Simulation summary

compound  space group  system  theory  remark  result  experiment
Sn2Sb2Te4Se  Cm  -  HSE  -  formation energy per atom -0.16 eV per atom  -
InGaAl4P2Bi4  Cm  -  PET-OMat-S (machine-learned potential)  -  formation energy per atom -0.07 eV per atom  -
RhCu3  Cmmm  -  PET-OMat-S (machine-learned potential)  -  mean atomic volume 12.5 Å3/atom  -
stannite Cu2ZnGeS4  -  [001] axis strained uniaxially by +1.6%  HISS  -  lowest zone-center optical phonon frequency (negative if imaginary) 86.82 1/cm  -
Sr2SiF8  C2/m  -  r2SCAN+D4  doubtful  hole effective mass (harmonic mean over directions) 2.699 m0  -
MgLaNi2Sb2  P-3m1  -  SCAN  -  calculated energy band gap 0.00 eV  -
Ba2ZrMnO6  Fm-3m  -  PBEsol+DMFT  not the ground state  long-time d-shell moment in the paramagnet (maximum over sites) 2.978 Bohr magnetons; largest unscreened (instantaneous) d-shell local moment 3.180 Bohr magnetons  -
Nb3Sc2Zn  P4/mmm  -  r²SCAN  -  formation energy per atom 0.08 eV per atom  -
InGaSSe  R3m  -  vdW-DF3-opt1  -  lowest zone-center optical phonon frequency (negative if imaginary) 52.19 1/cm  -
Au4BC  P4/mmm  -  GGA-PBEsol  -  mean atomic volume 14.6 Å3/atom  -
MoNi3  Pm-3n  -  MACE-MPA-0 (machine-learned potential)  -  mean atomic volume 12.2 Å3/atom  MoNi3 (Pmmn): volume 11.90 Å³/atom (diffraction)
CdRhNiPb  F-43m  -  PBEsol+DMFT  -  long-time d-shell moment in the paramagnet (maximum over sites) 0.127 Bohr magnetons; largest unscreened (instantaneous) d-shell local moment 1.078 Bohr magnetons; quasiparticle mass renormalization 1.308  -
SrCaNBr  P63mc  on the lattice of SrCaNI  HSE  -  calculated energy band gap 2.79 eV  -
A15 Ti3Ir  -  +2.4% biaxial strain parallel to (001)  GGA-PBEsol  -  mean atomic volume 15.4 Å3/atom  unstrained Ti3Ir (Pm-3n): volume 15.64 Å³/atom (diffraction)
Ti5In  P-62m  +0.5% biaxial strain parallel to (0001)  r²SCAN  -  D(E) averaged from about 0.2 eV below to about 0.2 eV above E_F 0.821 states/eV per atom; total energy per atom referenced to zero strain 0.631 meV atom⁻¹; average in-plane stress (tensile positive) 1.150 GPa  -
Hg4SSe2Te  I-42m  -  r²SCAN  -  cell parameter a 6.221 Å; lattice parameter c 12.40 Å; density 7.750 g/cc; average nearest-neighbour interatomic distance 2.636 Å  -
CeSn3O8  Pm-3m  -  r²SCAN  -  mean atomic volume 11.6 Å3/atom  -
CdSm2Y  P4mm  -  PET-OMat-S (machine-learned potential)  -  mean atomic volume 30.4 Å3/atom  -
Sr2FeCuO6  R-3  -  HSE  -  total magnetic moment per atom 0.50 μB per atom  -
Sn2Ge9Pb  P3m1  -  r²SCAN  -  formation energy per atom 0.10 eV per atom  -
CsInBr2  R-3m  -  rev-vdW-DF2  -  mean atomic volume 42.3 Å3/atom  -
Sn2Ge2STe3  R3m  -  r²SCAN  -  calculated direct band gap 0.667 eV  -
TaW2Mo5  I4/mmm  -  LDA  -  formation energy per atom -0.07 eV per atom  -
B3As2Sb  I-4m2  P = 2.5 GPa  GGA-PBEsol  -  lowest zone-center optical phonon frequency (negative if imaginary) 132.0 1/cm; average lattice thermal conductivity at 300 K 301.0 W m-1 K-1; lattice thermal conductivity κ_⊥ (normal to c) at 300 K 363.8 W m-1 K-1; κ_l,avg (300 K, no isotope scattering) 359.0 W m-1 K-1  -